Simulation summary

crystal & symmetry & system & functional & remark & result & experimental value \\
\hline
SrSeS & Cmmm & 1 + 1 superlattice & r2SCAN meta-GGA & - & calculated density 3.795 g/cm³; mean nearest-neighbor separation 2.556 Å; length of lattice vector a 5.825 Å; b-axis length 10.24 Å; unit-cell parameter c 5.826 Å; average nearest-neighbor distance for sulfur atoms 2.133 Å & - \\
HfTe2 & - & sheet, two layers, parallel, Te over Hf & GGA-PBEsol & - & electronic DOS in a window of about ±0.2 eV centered on the Fermi energy 0.275 states/eV per atom & - \\
KLiTa2O6 & R3, rhombohedral & - & SevenNet-l3i5 (machine-learned potential) & - & highest Gamma-point phonon wavenumber of the calculated cell 920.6 cm^-1 & - \\
AlInGaP3 & Pm & 1 + 1 superlattice & GGA-PBEsol & - & calculated density 3.853 g/cm³; mean nearest-neighbor separation 2.388 Å; length of lattice vector a 6.841 Å; b-axis length 3.955 Å; unit-cell parameter c 9.700 Å; lattice parameter β (conventional cell) 90.06 deg & - \\
SrCaScReO6 & F-43m, cubic & 1 + 1 superlattice & SevenNet-l3i5 (machine-learned potential) & - & highest Gamma-point phonon wavenumber of the calculated cell 810.7 cm^-1 & - \\
Ta2WCo & Fm-3m, cubic & - & EAM (force field) & - & incompressibility 168 GPa & - \\
molybdenum ditelluride & - & atomically thin sheet, two layers, parallel, Te over Te & HSE06@PBE & - & calculated band gap 1.49 eV & - \\
TiSnS2Te2 & P3m1, trigonal & - & PBE+D3(BJ) & - & calculated density 5.551 g/cm³; mean nearest-neighbor separation 2.627 Å; length of lattice vector a 3.677 Å; unit-cell parameter c 12.41 Å; average bond length from Te to its 3 closest atoms 2.863 Å & - \\
CdCl2 & - & sheet, two layers, parallel, Cl over a deeper Cl & PBE+D3(BJ) & - & binding energy per unit area between the two layers 0.181 J/m² & - \\
ordered In0.5Ga0.5Sb & P3m1, trigonal & 2 + 2 superlattice & PET-MAD-S 1.6 (machine-learned potential) & - & heat of formation -0.20 eV/atom & - \\
LiCdB2 & P-3m1, trigonal & 2 + 2 superlattice & GGA-PBEsol & - & electronic DOS in a window of about ±0.4 eV centered on the Fermi energy 0.180 states/eV per atom & - \\
CaMgAsBr & Pmm2, orthorhombic & - & PET-OMat-S (machine-learned potential) & - & G_VRH 6.55 GPa; modulus of elasticity (Hill average) 17.97 GPa; highest Gamma-point phonon wavenumber of the calculated cell 329.4 cm^-1 & - \\
PtSe2 & - & sheet, two layers, parallel, Se over Se & HSE06 hybrid DFT & - & calculated Eg (direct) 1.573 eV & - \\
Ba2NbTiO6 & P4/mmm & - & SevenNet-0 (machine-learned potential) & - & volume 13.8 Å³/atom & - \\
NbWGe2Si2 & Cmmm & - & PET-OMat-S (machine-learned potential) & - & θD from elastic constants 503.1 K & - \\
SnSb & P6/mmm & 1 + 1 superlattice & SevenNet-0 (machine-learned potential) & - & volume 28.9 Å³/atom & SnSb (Fm-3m): volume = 28.79 Å³/atom (diffraction) \\
ordered Ge0.75Sn0.25 & P3m1, trigonal & - & MACE-MPA-0 (machine-learned potential) & - & heat of formation 0.04 eV/atom & - \\
Ba2F2BrCl & P21/m, monoclinic & 2 + 2 superlattice & PET-MAD-S 1.6 (machine-learned potential) & - & heat of formation -3.59 eV/atom & - \\
cubic BaCl2 & Fm-3m & - & GGA-PBE & doubtful & calculated band gap 5.48 eV & - \\
indium monoselenide & - & atomically thin sheet, two layers, parallel, Se over a hollow & PBE+D3 & - & calculated band gap 1.06 eV & - \\
TaNbCN & Pm, monoclinic & - & GGA-PBEsol & - & heat of formation -0.83 eV/atom & - \\
SnGe3Se2S2 & Pm & 2 + 2 superlattice & PET-OMat-S (machine-learned potential) & - & heat of formation -0.26 eV/atom & - \\
ordered PdSi0.25Ge0.75 & Pm, monoclinic & - & WC & doubtful: it includes the strain energy of another functional's geometry & heat of formation -0.52 eV/atom & - \\
PtTe & - & atomically thin sheet & WC & - & electronic DOS in a window of about ±0.2 eV centered on the Fermi energy 0.619 states/eV per atom & - \\